DFT results

formula & symmetry & system & theory & remark & result & measured \\
\hline
intermetallic TaRuCo2 & P4/mmm & - & PET-OMAD-S (machine-learned potential) & - & incompressibility 253 GPa & - \\
intermetallic AgMo3 & P4/mmm & - & GGA-PBEsol & - & Debye temperature ΘD from the average sound velocity 338.0 K & - \\
B4P3N & Cm & - & GGA-PBEsol & - & formation energy -0.31 eV/atom & - \\
intermetallic AgCuIn2 & P-3m1 & - & PET-OMat-S (machine-learned potential) & - & second-order elastic constant C11 58.18 GPa; second-order elastic constant C12 55.49 GPa; second-order elastic constant C13 46.26 GPa; second-order elastic constant C33 89.47 GPa; second-order elastic constant C44 22.70 GPa & - \\
intermetallic CaPb3 & Pm-3m & - & r²SCAN & doubtful: it includes the strain energy of another functional's geometry & formation energy -0.40 eV/atom & - \\
NiAs-type NiTe & P6_3/mmc & - & LDA & without LO-TO splitting & ω_max(Γ) 217 cm-1 & - \\
intermetallic LaAgPb2 & P4/nmm & on the lattice of LaAgSb2 & r²SCAN & - & DOS near EF (about ±0.2 eV) 0.510 states/eV per atom & - \\
intermetallic AgIr3 & Pm-3m & - & vdW-DF-cx & - & DOS near EF (about ±0.4 eV) 1.477 states/eV per atom & - \\
α′-InAg3 & - & -0.5% biaxial strain in the (001) plane & GGA-PBEsol & doubtful: the k-mesh, or the interpolation on it, may be too coarse & lowest Γ-point phonon frequency excluding acoustic modes (imaginary reported as negative) 93.94 cm-1; ρab (phonon-limited, 300 K) 5.224 μΩ cm; phonon-limited resistivity along the c axis at 300 K 5.130 μΩ cm; EPC constant λ 0.307; electron mean free path at 300 K 18.27 nm & - \\
tin cadmium selenide SnCdSe2 & R-3m & - & LDA & - & formation energy -0.44 eV/atom & - \\
titanium niobium nitride TiNb2N3 & P-6m2 & - & GGA-PBEsol & - & in-plane ρλ product 14.44 10⁻¹⁶ Ω m²; out-of-plane (c-axis) ρλ product 106.2 10⁻¹⁶ Ω m²; Hill-averaged Poisson ratio 0.237; polycrystalline P-wave velocity 8.859 km s⁻¹; speed of sound (shear waves, polycrystal) 5.203 km s⁻¹; Debye temperature ΘD from the average sound velocity 789.6 K & - \\
lanthanum scandium oxide LaScO3 & P-6m2 & - & GGA-PBEsol & - & theoretical direct band gap 1.920 eV & LaScO3 (Pnma): band gap = 6.0 eV (onset of optical conductivity) \\
intermetallic TaTiAl6 & Cmmm & - & EAM (force field) & - & shear modulus (VRH average) 21.06 GPa; Hill-averaged Young's modulus 58.87 GPa; maximum zone-centre phonon frequency ω_max of the modelled cell 302.8 cm-1; Hill-averaged Poisson ratio 0.397; polycrystalline P-wave velocity 5.059 km s⁻¹; speed of sound (shear waves, polycrystal) 2.088 km s⁻¹ & - \\
HgZn2S3 & P3m1 & - & GGA-PBEsol & - & volume per atom 21.2 Å³/atom & - \\
rock-salt MgSe & Fm-3m & - & SCAN & - & formation energy -1.43 eV/atom & formation enthalpy = -272 kJ/mol (NaCl type (B1), 298 K) \\
K2NiF4-type SnBa2O4 & - & - & PET-OMAD-S (machine-learned potential) & - & shear modulus (VRH average) 51.99 GPa; Hill-averaged Young's modulus 133.7 GPa; second-order elastic constant C11 187.4 GPa; second-order elastic constant C12 49.90 GPa; second-order elastic constant C13 67.33 GPa; second-order elastic constant C33 193.5 GPa & - \\
ordered Ge0.25Si0.75 & R3m & - & GGA-PBEsol & - & volume per atom 20.6 Å³/atom & - \\
intermetallic TiAgGa2 & P3m1 & - & MACE-MPA-0 (machine-learned potential) & doubtful: the cell is unstable against strain in DFT & incompressibility 81 GPa & - \\
hafnium tantalum carbide HfTa3C4 & P4/mmm & - & BLYP & - & DOS near EF (about ±0.2 eV) 0.333 states/eV per atom & - \\
alpha-MoB2 & P6/mmm & - & GGA-PBEsol & - & DOS near EF (about ±0.2 eV) 0.483 states/eV per atom; mean carrier speed at the Fermi energy 6.579 10⁵ m/s; shear modulus (VRH average) 176.7 GPa; Hill-averaged Young's modulus 447.8 GPa; second-order elastic constant C11 620.8 GPa; second-order elastic constant C12 142.7 GPa & MoB2 (phase not stated): Young's modulus = 569 GPa \\
RuIrAgCu & P3m1 & - & r²SCAN & - & theoretical bandgap energy 0.00 eV & - \\
rubidium lithium oxide RbLiO & P4/nmm & - & LDA & - & average electron effective mass 0.45 mₑ & - \\
zinc osmium oxide ZnOsO4 & P2/c & - & GGA-PBEsol & without LO-TO splitting & ω_max(Γ) 802 cm-1 & - \\
B1 CaS & - & +2.4% biaxial strain in the (001) plane, other dimensions held & LDA & - & E_strained − E_unstrained 12.96 meV atom⁻¹; average in-plane normal stress (+ tensile, − compressive) 3.721 GPa & - \\